Computed values

According to DFT-PBEsol, Cd2SSe (I212121) ((001)-plane biaxial strain: +2%) has a volume of 26.7 Å³/atom.

According to SevenNet-l3i5 (machine-learned potential), AgMo2KC2 (P-6m2) ([0001] axis strained uniaxially by +0.75%) has a volume of 16.3 Å³/atom.

At the DFT-PBEsol level, PbZn4SeTe4 (R3m) shows a volume of 29.5 Å³/atom.

At the DFT-r2SCAN level, Fe2BiLaO6 (R3) (FM spin arrangement) shows a volume of 12.4 Å³/atom.

According to DFT-PBEsol, double perovskite Ba2ScNbO6 (Fm-3m) has a volume of 13.8 Å³/atom.

According to DFT-r2SCAN, Cu4Hf3As2 (P-62m) has a volume of 15.3 Å³/atom.

According to rev-vdW-DF2, WTe3O12 (Pmm2) has a volume of 12.0 Å³/atom.

According to WC, B2 RuGa (Pm-3m) has a volume of 13.5 Å³/atom. Measurements on it find a volume of 13.64 Å³/atom (diffraction).

At the DFT-PBE level, tricopper germanide (Pm-3m) shows a volume of 12.9 Å³/atom.

At the rev-vdW-DF2 level, Pb5Ge3O8 (Cm) shows a volume of 17.7 Å³/atom.

At the EAM (force field) level, Fe7Co (Im-3m) shows a volume of 11.6 Å³/atom.

According to PET-OMAD-S (machine-learned potential), MoNbN2 (P-3m1) ((11-20)-plane biaxial strain: +2%) has a volume of 10.5 Å³/atom.

At the SCAN level, GdIr3 (R-3m) shows a volume of 17.0 Å³/atom.

According to DFT-PBEsol, AgAu2Sn (Pmm2) has a volume of 18.4 Å³/atom.

At the DFT (LDA) level, Ge4Se3Te (P4mm) shows a volume of 22.6 Å³/atom.

According to DFT-PBEsol, SnSi4Ge5 (Imm2) (-2% biaxial strain in the (001) plane) has a volume of 21.9 Å³/atom.

At the MACE-MPA-0 (machine-learned potential) level, SnTiMg4O8 (F-43m) shows a volume of 11.3 Å³/atom.

According to DFT-PBE, B5AlN6 (R3) (+2% uniaxial strain along [0001]) has a volume of 6.8 Å³/atom.

At the rev-vdW-DF2 level, MoHfAg2F12 (Cmmm) shows a volume of 15.7 Å³/atom.

At the DFT-r2SCAN level, Ta2WCN2 (Pm) (+3.6% uniaxial strain along [001]) shows a volume of 11.6 Å³/atom.

According to DFT-PBEsol, hexagonal Co2Ge (P63/mmc) has a volume of 11.2 Å³/atom.

At the DFT-PBEsol level, NiHf6Sb2 (P-62m) ((0001)-plane biaxial strain: -0.5%) shows a volume of 19.9 Å³/atom.

According to DFT-r2SCAN, L12 scandium trialuminide has a volume of 17.1 Å³/atom.

According to PET-OMAD-S (machine-learned potential), BST 50/50 (Pm) ([100] axis strained uniaxially by +1.5%) has a volume of 12.3 Å³/atom.